{"formula": "InGa2Se4", "sg": "Cc", "xc": "r2SCAN+rVV10", "cell volume per atom [Å3/atom]": 27}
{"formula": "LaBO3", "sg": "Pnma", "xc": "r2SCAN", "highest principal lattice thermal conductivity (LTC) at room temperature from an r2SCAN phonon BTE calculation [W/(m·K)]": 4.11}
{"formula": "Ti2MoZn", "sg": "Fm-3m", "case": "spin-orbit: if heavy", "xc": "r2SCAN with the coupling to phonons", "γ (r2SCAN, with SOC correction if any) [mJ/(mol K²)]": 20.41}
{"formula": "W(TeO₃)₃", "sg": "P6₃", "xc": "r2SCAN+rVV10", "cell volume per atom [Å3/atom]": 14}
{"formula": "NaAsP₂S₆", "sg": "P1", "xc": "r2SCAN", "bulk modulus B0 [GPa]": 12}
{"formula": "Mg₆Pd₃Sn", "sg": "Cmmm", "xc": "r2SCAN", "resistivity ρ at 300 K [μΩ-cm]": 13}
{"formula": "η-Ti₄Zn₂N", "xc": "r2SCAN", "G [GPa]": 72, "Young's modulus [GPa]": 186}
{"formula": "Mg₅Al₆O₁₄", "sg": "P-1", "xc": "r2SCAN", "G [GPa]": 114, "Young's modulus [GPa]": 285}
{"formula": "(21-31)-oriented ThMo₆Se₈ surface", "sg": "R-3", "xc": "r2SCAN+rVV10", "remark": "perhaps lowered by a distortion", "specific surface energy [J/m²]": 1.0}
{"formula": "Li7MgCu4Ge3Si", "sg": "P-43m", "case": "partner: TiN(001)", "xc": "r2SCAN", "work of adhesion to TiN(001) (r2SCAN) [J/m²]": 1.80, "Wad/W_coh on TiN(001) (r2SCAN)": 0.79}
{"formula": "InTaO₂F₄", "sg": "P2₁/c", "xc": "HSE06", "calculated band gap [eV]": 2.6}
{"formula": "aluminum nitride (AlN)", "sg": "F-43m", "xc": "G0W0@r2SCAN", "offset of the lowest direct bandgap above the fundamental bandgap in one-shot GW before excitonic corrections [eV]": 0.97}
{"formula": "Heusler Co₂MnSn", "xc": "r2SCAN", "cell volume per atom [Å3/atom]": 13, "measured": "volume = 13.57 Å³/atom (diffraction)"}
{"formula": "MgGa₂Te₄", "sg": "P-42m", "xc": "r2SCAN+rVV10", "cell volume per atom [Å3/atom]": 32}
{"formula": "AlRe3O12", "sg": "R3", "xc": "r2SCANh", "calculated lowest direct bandgap [eV]": 5.35, "mass density [g/cm3]": 4.62, "signed distance to the hull of all other phases (positive above) [meV/atom]": 14}
{"formula": "AgAuAs₂Te₂", "sg": "P-1", "xc": "r2SCAN+rVV10", "bulk modulus B0 [GPa]": 32}
{"formula": "PtPSCl", "sg": "Pc", "xc": "r2SCAN", "total magnetic moment per atom [μB per atom]": 0.0}
{"formula": "(3-1-24)-oriented Te₃Se₃ surface", "sg": "R-3", "xc": "r2SCAN+rVV10", "specific surface energy [J/m²]": 0.2}
{"formula": "RbBaP", "sg": "P-42₁m", "xc": "r2SCAN+rVV10", "mass density [g/cm3]": 3.43, "signed distance to the hull of all other phases (positive above) [meV/atom]": 72, "cohesive energy [eV/atom]": 3.03}
{"formula": "(0001)-oriented HfTa₂As₂Se surface", "sg": "P-6m2", "xc": "r2SCAN", "specific surface energy [J/m²]": 1.5}
{"formula": "KLiBa2Ir2O9", "sg": "P63/mmc", "case": "(10-10) surface", "xc": "r2SCAN", "specific surface energy [J/m²]": 0.6}
{"formula": "SrN4", "sg": "I4/mmm", "xc": "r2SCAN", "remark": "the magnetic order is undecided", "total magnetic moment per atom [μB per atom]": 0.1}
{"formula": "Tl₂MgS₄", "sg": "Fd-3m", "xc": "r2SCAN+rVV10", "bulk modulus B0 [GPa]": 65}
{"formula": "SbICl₂", "sg": "Pnma", "xc": "r2SCAN+rVV10", "r²SCAN fraction of the positive part of CTE(300 K) compensated by modes with γi < 0 [%]": 3}
{"formula": "lithium metaborate (LiBO₂)", "sg": "I-42d", "xc": "r2SCAN", "bulk modulus B0 [GPa]": 172}
{"formula": "Y(O₂)F", "sg": "P-42₁m", "xc": "r2SCAN+rVV10", "cell volume per atom [Å3/atom]": 11}
{"formula": "InGa3N4", "sg": "P-43m", "xc": "HSE06", "calculated lowest direct bandgap [eV]": 2.14, "measured": "InGa3N4 (alloy, P63mc): band gap = 2.55 eV (film, 105 nm, 295 K, optical transmission)"}
{"formula": "W₄P₃Te₂", "sg": "R3m", "xc": "r2SCAN+D4", "G [GPa]": 57, "Young's modulus [GPa]": 140}
{"formula": "ordered Mg₀.₂Hg₀.₈S", "sg": "I-4m2", "xc": "r2SCAN+rVV10", "cell volume per atom [Å3/atom]": 25}
{"formula": "K₂ZnSiTe₄", "sg": "I-42m", "xc": "r2SCAN", "mass density [g/cm3]": 4.40, "signed distance to the hull of all other phases (positive above) [meV/atom]": 1, "cohesive energy [eV/atom]": 2.86}
{"formula": "scheelite-type zirconium silicate", "xc": "HSE06", "calculated lowest direct bandgap [eV]": 6.08, "calculated Eg (with SOC) [eV]": 5.97, "measured": "ZrSiO4 (phase not stated): band gap = 6.5 eV (approximate)"}
{"formula": "BiInS₂", "sg": "R-3m", "xc": "optB86b-vdW", "cell volume per atom [Å3/atom]": 26}